First-principles data

- Sc₅Y₃N₈ in C2/m, neutral interstitial Sc (Scᵢ), 32-atom supercell: HSE06 calculated widest gap near the Fermi level 1.263 eV, calculated gap between filled and empty levels 0.000 eV
- Zn₃Se₂Te in Imm2, As at the Se position (As(Se)), 1 in every 10 substituted: r2SCAN calculated widest gap near the Fermi level 1.575 eV, calculated gap between filled and empty levels 0.000 eV
- BiSnIn₂Au(112̄0) slab in P3m1, 4.5 Å thin film: PBEsol (remark: doubtful) work function 4.09 eV
- Rh₃IrP₈ in P1: SevenNet-l3i5 (machine-learned potential) bulk modulus 166 GPa
- Cd₂Mg₂Se₃Te in Cm: LDA calculated widest gap near the Fermi level 0.812 eV, calculated gap between filled and empty levels 0.812 eV
- Sn₄ZrS₁₀ in C2/m, nanosheet, layer count 2: r2SCAN+D3(BJ) ionization energy 6.96 eV
- Al₃InP₄(010) slab in Cm, 9.8 Å thin film: HSE06 electron affinity 3.66 eV
- RuYO₃ in Pnma: r2SCAN lattice constant a 5.852 Å, lattice constant b 7.545 Å, lattice constant c 5.176 Å, density 6.916 g/cm³, mean distance to the nearest neighbour 2.079 Å, shortest distance between two atoms 2.033 Å; vs measured: a = 5.825, b = 7.554, c = 5.209 Å (300 K, synchrotron X-ray powder refinement, on the paper's own axes)
- InAlBaPo₄ in I222: r2SCAN hole mass (harmonic mean over directions) 0.241 m_e, shear modulus (Hill average) 12.79 GPa, Young's modulus (Hill average) 32.02 GPa, energy of mixing from BaAl2Po4 and BaIn2Po4 in the I422 structure 2.829 meV/atom, Poisson's ratio (Hill average) 0.252, longitudinal speed of sound in a polycrystal 2.407 km/s
- SnAu₂Pd₃As₂ in Cm: LDA (remark: doubtful: it includes the strain energy of another functional's geometry) energy of mixing from Au5SnAs2 and Pd5SnAs2 in the Immm structure -8.346 meV/atom
- CsMgI3 in P63/mmc, (10-10) surface, 7.0 Å film: LDA (remark: doubtful: it includes the strain energy of another functional's geometry) surface energy 0.10 J/m²
- RhSc₄Mg₃(110) slab in P4/mmm, 11.5 Å thin film: r2SCAN (remark: doubtful) largest spin moment on one atom 0.439 μB
- ZnCdMgS₃(101̄0) slab in P6₃mc, 3.4 Å thin film: EV93 calculated band gap 1.64 eV
- Ba2CuZn in P63/mmc: HSE06 density of states within about 0.2 eV of the Fermi level 0.729 states/eV per atom
- Pd₄La₂P₃(100) slab in I4̄m2, 8.3 Å thin film: PBEsol surface energy 1.47 J/m²
- HfRhNiSn in F-43m, (110) surface, 4.5 Å film: HSE06 (remark: doubtful: it includes the strain energy of another functional's geometry) surface energy 1.52 J/m²
- ZrScTe in P4/nmm, Hf at the Sc position (Hf(Sc)), 1 in every 8 substituted: PET-MAD-S 1.6 (machine-learned potential) substitution energy 1.13 eV
- Hf₂Al₂Ti₂C₅ in R3̄m, O at the C position (O(C)) (5-fold site), 1 in every 15 substituted: r2SCAN substitution energy -3.81 eV
- SrMg6Al2 in P4/mmm, Ca substituting for Sr, 1 in 4: HSE06 substitution energy 0.27 eV
- Ca2SnO4 in Pbam, B substituting for Sn, 1 in 4: HSE06 calculated gap between filled and empty levels 2.416 eV, net spin moment of the cell 1 μB, largest spin moment on one atom 0.465 μB
- In₂AlSi₃C₃N₃ in P31m: RPA@r2SCAN formation energy -0.42 eV per atom
- Ruddlesden-Popper Cd₂Rb₃Cl₇: LDA electron effective mass 0.41 electron masses
- BeO2 in Pa-3: PBEsol formation energy -1.53 eV per atom
- GaInSe₂ in R3m, Cd at the Ga position (Cd(Ga)) (site 1 of 2), 1 in every 8 substituted: HSE06+D3(BJ) calculated widest gap near the Fermi level 0.975 eV, calculated gap between filled and empty levels 0.000 eV
- Hf2Co6B, (111) film, about 9 Å thick (on the ordered crystal's own axes), with Fe for the outermost Co: HSE06 density of states within about 0.2 eV of the Fermi level 0.250 states/eV per atom, spin polarisation near the Fermi level -47.02 %, largest spin moment on one atom 2.831 μB
- Cr2C in R-3m: PET-OMat-S (machine-learned potential) volume 9.8 Å³ per atom
- Ca₅S₄Se(110) slab in C2/m, 7.6 Å thin film: PBEsol electron affinity 2.39 eV
- La2ScAg in P4mm, (110) surface, 15.1 Å film: HSE06 calculated band gap 0.00 eV
- Pt₄HfSe₉Te in P3m1: rev-vdW-DF2 density of states within about 0.4 eV of the Fermi level 0.246 states/eV per atom
- GaMg₂Ag₂Y₂ in Cm: r2SCAN calculated band gap 0.00 eV
- ZnCaBaSe₃ in Cmcm, Na at the Ca position (Na(Ca)), 1 in every 6 substituted: r2SCAN+D3(BJ)-ATM substitution energy 3.42 eV
- Cu5Ge in C2/m, (100) surface, 7.6 Å film: r2SCAN+SOC work function 4.17 eV